1. rock-salt molybdenum mononitride: GGA-PBE DOS near EF (about ±0.2 eV) 0.812 states/eV per atom, Fermi velocity averaged over the Fermi surface 6.273 10⁵ m/s
2. SrCaHf2O6 (Fm-3m): PBE0 calculated band-gap energy 6.1 eV
3. hexagonal BaAgAs (P63/mmc, hexagonal), -0.75% axial strain in the [0001] direction: GGA-PBE mean transverse strain ε_trans 0.131 %
4. rhombohedral SnSi4C5 (R3m, rhombohedral), (0001)-plane biaxial strain: -1%: GFN1-xTB (tight binding) calculated band-gap energy 1.7 eV
5. orthorhombic ZrTiSi4 (Amm2, orthorhombic): GGA-PBEsol (remark: doubtful) length of lattice vector c 14.02 Å
6. rhombohedral InGaNAs (R3m, rhombohedral): PET-MAD-S 1.6 (machine-learned potential) ΔHf 0.1 eV/atom
7. AgB3P3 (Pm): GGA-PBE ΔHf 0.2 eV/atom
8. hexagonal ReNBr (P-6m2, hexagonal): DFT-LDA DOS near EF (about ±0.2 eV) 0.510 states/eV per atom
9. trigonal Sn3S2Te (P-3m1, trigonal): GGA-PBE atomic volume 27 Å³/atom
10. FePtNi (P3m1), -1.5% biaxial strain in the (0001) plane: GGA-PBE lattice strain Δd/d0 of the (0001) planes 1.069 %
11. tetragonal Ca2LaTaO6 (I4/m, tetragonal): PET-OMat-S (machine-learned potential) atomic volume 15 Å³/atom
12. TaIrSi (Pnma): GGA-PBEsol atomic volume 15 Å³/atom [measured: volume 14.64 Å³/atom (diffraction)]
13. monoclinic SnPb4SSe4 (C2/m, monoclinic): PET-OMat-S (machine-learned potential) ΔHf -0.5 eV/atom
14. rhombohedral InAlO3 (R32, rhombohedral), (0001)-plane biaxial strain: +0.5%: MACE-MPA-0 (machine-learned potential) atomic volume 11 Å³/atom
15. CsLaCl4 (R-3m), at 6 GPa: GGA-PBEsol min. optical phonon freq. at Γ (imag. as negative) 51.11 cm⁻¹
16. hexagonal VMoN2 (P-6m2, hexagonal), (0001)-plane biaxial strain: -1%: GGA-PBE calculated band-gap energy 0.0 eV